RS-DDH gives tetragonal CdHgS2 in No. 122 (+1% (100) biaxial strain) a calculated electronic band gap of 1.10 eV.
DD-RSH-CAM gives monoclinic Sr2CdC3N6 in No. 12 a calculated electronic band gap of 5.34 eV.
r2SCAN0 gives monoclinic SrZrP2O8 in No. 12 a calculated electronic band gap of 7.08 eV.
HSE06 gives monoclinic PbHg4S3Se2 in No. 12 (in the unit cell of PbCd4S3Se2) a calculated electronic band gap of 0.00 eV.
HISS gives rhombohedral CsKClI in No. 160 a calculated electronic band gap of 5.23 eV.
HSE06 gives orthorhombic CaAgGa2Si in No. 44 a calculated electronic band gap of 0.00 eV.
r2SCAN predicts that AgGaSe2 in P-4m2 has a calculated electronic band gap of 0.33 eV. Experiment gives AgGaSe2 (I-42d) a band gap of 1.83 eV.
HSE06 predicts that monoclinic CdHg3Zn2Se6 in No. 8 has a calculated electronic band gap of 0.61 eV.
rMS-RPBEl gives triclinic TaW5 in No. 2 a calculated electronic band gap of 0.00 eV.
r2SCAN gives monoclinic Ta2WCN2 in No. 8 a calculated electronic band gap of 0.00 eV.
r2SCAN+SOC gives tetragonal Nb2Pb in No. 139 a calculated electronic band gap of 0.00 eV.
PBEsol+D3(BJ) predicts that Cu2ZnIn2Se4S in Cm has a calculated electronic band gap of 0.00 eV.
r2SCANh predicts that rhombohedral barium hexafluoronickelate(IV) in No. 166 has a calculated electronic band gap of 3.31 eV.
r2SCAN+SOC gives orthorhombic BiAuOSe in No. 67 a calculated electronic band gap of 0.00 eV.
PBEsol gives cubic Mo6Sn2O in No. 225 a calculated electronic band gap of 0.00 eV.
HSE06 gives orthorhombic InGa3NP2As in No. 25 a calculated electronic band gap of 0.66 eV.
GW (G₀W₀@PBEsol) gives Au2H2SeS in Cm a calculated electronic band gap of 2.58 eV.
r2SCAN0 gives rhombohedral CdAl4As4S in No. 160 (+0.75% (0001) biaxial strain) a calculated electronic band gap of 3.23 eV.
GW (G₀W₀@HSE06) gives rhombohedral GaAl3N4 in No. 160 (at p = 8 GPa) a calculated electronic band gap of 4.53 eV. Experimentally, Al0.75Ga0.25N (alloy, wurtzite, P63mc) has a band gap of 5.25 eV (film, 300 K, deep-UV photoluminescence).
DD-RSH-CAM gives Y4Te3S4 in C2/m a calculated electronic band gap of 2.31 eV.
r2SCAN50 predicts that orthorhombic tin(IV) sulfide in No. 58 has a calculated electronic band gap of 2.21 eV. When SnS2 (P-3m1) is measured, the band gap is 2.1 eV (n-type).
HSE06 gives FrScSe2 in R-3m a calculated electronic band gap of 2.25 eV.
r2SCANh gives orthorhombic boron monosulfide in No. 42 a calculated electronic band gap of 2.85 eV. Experimentally, BS (rhombohedral layered r-BS, R-3m) has a band gap of 3.1 eV (powder, 300 K, UV-visible absorption spectroscopy).
AM05 predicts that CdB2O4 in Cccm (+0.8% uniaxial strain along [100]) has a calculated electronic band gap of 3.16 eV.